{"formula": "Ba₂Ge₅S₁₂", "sg": "#1", "xc": "DFT-HSE06", "theoretical energy band gap [eV]": 2.6}
{"formula": "Lu2TeO6", "sg": "P21212", "xc": "DFT-HSE06", "theoretical energy band gap [eV]": 5.1}
{"formula": "Cs3SeF", "sg": "Pm-3m", "xc": "DFT-HSE06", "theoretical energy band gap [eV]": 3.0}
{"formula": "fergusonite-type neodymium tantalate", "xc": "DFT-PBE", "remark": "4f levels left out", "theoretical energy band gap [eV]": 4.1}
{"formula": "CdZnB₂O₅", "sg": "#7", "xc": "DFT-HSE06", "theoretical energy band gap [eV]": 4.2}
{"formula": "Ga₂ZrBr₆", "sg": "#14", "xc": "DFT-HSE06", "theoretical energy band gap [eV]": 2.8}
{"formula": "α-Si3N4", "sg": "P31c", "xc": "evGW0", "theoretical energy band gap [eV]": 7.2, "lab value": "optical gap 5.6 eV (powder, diffuse reflectance edge)"}
{"formula": "CuPS", "sg": "#62", "xc": "DFT-HSE06", "theoretical energy band gap [eV]": 0.5}
{"formula": "NaScZr2Se6", "sg": "P-31m", "xc": "DFT-HSE06", "theoretical energy band gap [eV]": 1.4}
{"formula": "potassium hexafluorotantalate (KTaF₆)", "sg": "#148", "xc": "DFT-HSE06", "theoretical energy band gap [eV]": 8.6}
{"formula": "InNbTe2", "sg": "P-6m2", "xc": "DFT-r2SCAN", "theoretical energy band gap [eV]": 0.0}
{"formula": "BeGeF₄", "sg": "#11", "xc": "DFT-r2SCAN", "theoretical energy band gap [eV]": 5.7}
{"formula": "cobalt dioxide (CoO₂)", "sg": "#162", "xc": "r2SCAN+rVV10", "theoretical energy band gap [eV]": 0.0}
{"formula": "NiAs-type titanium monotelluride", "sg": "#194", "xc": "DFT-PBEsol", "theoretical energy band gap [eV]": 0.0}
{"formula": "B₃Se₂S₃I₄", "sg": "#10", "xc": "DFT-HSE06", "theoretical energy band gap [eV]": 1.2}
{"formula": "cesium hexachloroselenate (Cs₂SeCl₆)", "sg": "#225", "xc": "DD-RSH-CAM with spin-orbit coupling", "theoretical energy band gap [eV]": 4.4}
{"formula": "LiSeO₃F", "sg": "#1", "xc": "DFT-r2SCAN", "theoretical energy band gap [eV]": 4.7}
{"formula": "RbScS₂", "sg": "#166", "xc": "DFT-r2SCAN", "theoretical energy band gap [eV]": 2.1}
{"formula": "RbTl₄F₅", "sg": "#87", "xc": "G0W0 with spin-orbit coupling", "theoretical energy band gap [eV]": 4.6}
{"formula": "NaSrBiO₃", "sg": "#9", "xc": "r2SCAN+rVV10", "theoretical energy band gap [eV]": 3.0}
{"formula": "AgInAt₄", "sg": "#82", "xc": "DFT-HSE06", "theoretical energy band gap [eV]": 2.4}
{"formula": "ordered Mg₀.₂Zn₀.₈Te", "sg": "#82", "xc": "DFT-HSE06", "theoretical energy band gap [eV]": 2.5}
{"formula": "LiMnH₂F₆", "sg": "#1", "xc": "r2SCAN+rVV10", "theoretical energy band gap [eV]": 3.1}
{"formula": "TlInBr2", "sg": "Pmmn", "xc": "DD-RSH-CAM with spin-orbit coupling", "theoretical energy band gap [eV]": 2.4}
{"formula": "Cd₂GaSi₂As₅", "sg": "#5", "xc": "DFT-HSE06", "theoretical energy band gap [eV]": 1.3}
{"formula": "LuSF", "sg": "#129", "xc": "r2SCAN+rVV10", "theoretical energy band gap [eV]": 1.7}
{"formula": "ordered Cs₀.₅Na₀.₅H", "sg": "#152", "xc": "DFT-r2SCAN", "theoretical energy band gap [eV]": 3.5}
{"formula": "Li₃Ba₂As₄", "sg": "#72", "xc": "DFT-HSE06", "theoretical energy band gap [eV]": 0.0}
{"formula": "defect chalcopyrite zinc thiogallate", "xc": "HSEsol", "theoretical energy band gap [eV]": 3.5}
{"formula": "ReBr₂Cl₂", "sg": "#43", "xc": "DFT-HSE06", "theoretical energy band gap [eV]": 2.1}
{"formula": "KCrF6", "sg": "R-3", "xc": "r2SCAN+U", "theoretical energy band gap [eV]": 0.8}
{"formula": "SrLaF₅", "sg": "#109", "xc": "DFT-r2SCAN", "theoretical energy band gap [eV]": 6.6}